First-principles data

At the SevenNet-l3i5 (machine-learned potential) level, tetragonal Ge2ZrHfO6 (P4/mmm) (remark: without LO-TO splitting) shows a maximum zone-center phonon frequency (no LO-TO splitting) of 794 cm⁻¹.

At the r2SCAN level, cubic TiGeO4 (F-43m) (1.5 GPa) (remark: without LO-TO splitting) shows a maximum zone-center phonon frequency (no LO-TO splitting) of 1064 cm⁻¹.

At the Stillinger-Weber (force field) level, rhombohedral ordered HgS0.2Te0.8 (R3m) (remark: without LO-TO splitting) shows a maximum zone-center phonon frequency (no LO-TO splitting) of 312 cm⁻¹.

According to PET-MAD-S 1.6 (machine-learned potential), hexagonal NaGa3Al (P6/mmm) (remark: without LO-TO splitting) has a maximum zone-center phonon frequency (no LO-TO splitting) of 293 cm⁻¹.

At the PET-OMAD-S (machine-learned potential) level, tetragonal YScAlN3 (I4mm) (remark: without LO-TO splitting) shows a maximum zone-center phonon frequency (no LO-TO splitting) of 751 cm⁻¹.

According to MACE-MPA-0 (machine-learned potential), orthorhombic ordered Hf0.25Zr0.75N (Cmmm) (remark: without LO-TO splitting) has a maximum zone-center phonon frequency (no LO-TO splitting) of 490 cm⁻¹.

According to MACE-MPA-0 (machine-learned potential), orthorhombic Ta4PtAl11 (C222) (remark: without LO-TO splitting) has a maximum zone-center phonon frequency (no LO-TO splitting) of 381 cm⁻¹.

According to MACE-MPA-0+D3(BJ) (machine-learned potential), orthorhombic BaTiO2S (Pmm2) (-2.4% (010) biaxial strain, out-of-plane dimension fixed) (remark: without LO-TO splitting) has a maximum zone-center phonon frequency (no LO-TO splitting) of 698 cm⁻¹.

According to PET-OMat-S (machine-learned potential), CsCl-type CuZr ((111) biaxial strain, ε = -1.5%) (remark: without LO-TO splitting) has a maximum zone-center phonon frequency (no LO-TO splitting) of 169 cm⁻¹.

According to r2SCAN, tetragonal ordered Hf0.75Zr0.25O2 (P-42m) (-3% uniaxial deformation along [001], cell otherwise fixed) (remark: without LO-TO splitting) has a maximum zone-center phonon frequency (no LO-TO splitting) of 732 cm⁻¹.

At the PET-OMAD-S (machine-learned potential) level, cubic ZrO2 (Fm-3m) (8 GPa) (remark: without LO-TO splitting) shows a maximum zone-center phonon frequency (no LO-TO splitting) of 588 cm⁻¹. Experimentally, ZrO2 (monoclinic, P21/c) at ambient pressure has a highest zone-centre phonon of 753 cm⁻¹ (powder, Raman spectroscopy).

According to PET-MAD-S 1.6 (machine-learned potential), hexagonal Hf6AlSiC4 (P-6m2) (remark: without LO-TO splitting) has a maximum zone-center phonon frequency (no LO-TO splitting) of 611 cm⁻¹.

At the PW91 level, tetragonal IrCu (P4/mmm) (remark: without LO-TO splitting) shows a maximum zone-center phonon frequency (no LO-TO splitting) of 247 cm⁻¹.

According to PET-OMAD-S (machine-learned potential), orthorhombic Al2B2N3As (Amm2) (remark: without LO-TO splitting) has a maximum zone-center phonon frequency (no LO-TO splitting) of 1060 cm⁻¹.

At the r2SCAN level, CdHgSTe (P3m1) (remark: without LO-TO splitting) shows a maximum zone-center phonon frequency (no LO-TO splitting) of 254 cm⁻¹.

According to PBEsol, tetragonal Zn4SnSiO8 (I-4) ((110) biaxial strain, ε = -0.5%) (remark: without LO-TO splitting) has a maximum zone-center phonon frequency (no LO-TO splitting) of 851 cm⁻¹.